First-principles data

tetragonal RuGa2 [P4/mmm] was studied in HSE06, where its density of states within about 0.2 eV of the Fermi level equals 0.307 states/eV per atom and its mean Fermi velocity equals 6.719 10⁵ m/s.
Within PBEsol, monoclinic BiO2 (bismuth dioxide) [C2/c] is found to have a shear modulus (Hill average) of 44.60 GPa, a Young's modulus (Hill average) of 114.3 GPa, a Poisson's ratio (Hill average) of 0.282, a longitudinal speed of sound in a polycrystal of 3.941 km/s and a transverse speed of sound in a polycrystal of 2.173 km/s.
cubic Rb3CoH6 [Fm-3m] was studied in PBEsol (remark: without LO-TO splitting), where its highest zone-center phonon frequency equals 1849 cm⁻¹.
rhombohedral Hf6PtSn [R-3] was studied in r2SCAN, where its density equals 14.10 g/cm³ and its mean distance to the nearest neighbour equals 2.759 Å.
Within r2SCAN, tetragonal SnMoSe4 [I41md] is found to have a volume of 25.4 Å³ per atom.
h-BN [P63/mmc] was studied in LDA, where its volume equals 8.8 Å³ per atom. Experiment gives it a volume of 9.04 Å³/atom (diffraction).
Within PET-OMat-S (machine-learned potential), tetragonal Cr8Sn [I4/mmm] (remark: without LO-TO splitting) is found to have a highest zone-center phonon frequency of 315 cm⁻¹.
trigonal Mg2SiS4 [P-3m1] was studied in PBEsol, where its elastic constant C13 equals 32.71 GPa, its elastic constant C33 equals 146.1 GPa, its elastic constant C44 equals 28.90 GPa, its Poisson's ratio (Hill average) equals 0.291, its longitudinal speed of sound in a polycrystal equals 6.138 km/s and its transverse speed of sound in a polycrystal equals 3.334 km/s.
Within PBEsol, cubic LuWF6 [Fm-3m] is found to have a volume of 18.0 Å³ per atom.
trigonal Ca2MgS3 [P-3m1] was studied in r2SCAN, where its bulk modulus equals 67 GPa.
La2SbBr2 [P-3m1] was studied in N12-SX, where its calculated band gap equals 0.00 eV.
Within PET-OMat-S (machine-learned potential), cubic UCo4Ga [F-43m] is found to have a lowest optical phonon at the zone centre (negative if imaginary) of -81.30 cm⁻¹.
Within r2SCAN, tetragonal KNaCu2C4 [P4/mmm] is found to have an onset of strong absorption (10 per μm) of 2.178 eV, a reflectance at 589 nm of 22.25 %, a refractive index at 589 nm of 2.736, an extinction coefficient at 589 nm of 0.344, a refractive index at 193 nm of 1.493 and an extinction coefficient at 193 nm of 0.456.
Ni7Hg [Fm-3m] was studied in MACE-MPA-0 (machine-learned potential), where its bulk modulus equals 177 GPa.
tetragonal TiTa4Re5 [P4/mmm] was studied in HSE06, where its volume equals 15.9 Å³ per atom.
Within TASK, NaNCO [Cmcm] (at 8 GPa) is found to have a mean electron effective mass of 1.41 electron masses.